{"compound": "CoPtNi", "space_group": "P2/m", "method": "vdW-DF-cx", "magnetic moment per atom [μB per atom]": 0.94}
{"compound": "FeCo2Ni3", "space_group": "C2/m", "system": "(100) surface, 8.0 Å film", "method": "DFT-PBEsol", "magnetic moment per atom [μB per atom]": 1.36}
{"compound": "Li2O6TeZr", "space_group": "R3, No. 146", "system": "mercury at the lithium position (Hg_Li) (site 1 of 2), 1 out of 8", "experiment": "undoped Li2O6TeZr (R3): optical gap = 4.06 eV (at an unstated temperature)", "method": "mBJ", "calculated maximum bandgap in the neighbourhood of the Fermi energy [eV]": 3.687, "calculated highest occupied to lowest unoccupied eigenvalue gap [eV]": 0.000}
{"compound": "PtS2Se2Zr", "space_group": "Pm, No. 6", "system": "two-dimensional crystal, thickness 1 layer", "method": "PBE0@PBE", "remark": "doubtful", "ionization energy [eV]": 6.14}
{"compound": "H2MnO2", "space_group": "C2/m", "system": "Bi substituting for Mn, 1 in 6", "method": "rev-vdW-DF2", "total spin magnetic moment of the cell [Bohr magnetons]": 3.998, "largest local magnetic moment (spin contribution) [Bohr magnetons]": 4.473}
{"compound": "BGSe (BaGa4Se7)", "space_group": "Pc, No. 7", "system": "neutral selenium vacancy (V_Se) (site 4 of 7), 24-atom supercell, referenced to the pure elements", "method": "DFT-r2SCAN", "remark": "doubtful", "E_f [eV]": 2.98}
{"compound": "PdPt3GeSi3", "space_group": "Pm", "method": "RPBE", "remark": "doubtful: it includes the strain energy of another functional's geometry", "formation energy referenced to the Pm phases of Pt4GeSi3 and Pd4GeSi3 [meV atom⁻¹]": -12.45}
{"compound": "Ga2In2SSe3", "space_group": "P3m1, No. 156", "system": "neutral selenium vacancy (V_Se) (site 1 of 3), (0001) biaxial strain ε = +1% (indexed on the ordered crystal's axes), 32 atoms per cell, elemental reference states", "method": "PBE+D3(BJ)", "E_f [eV]": 2.00}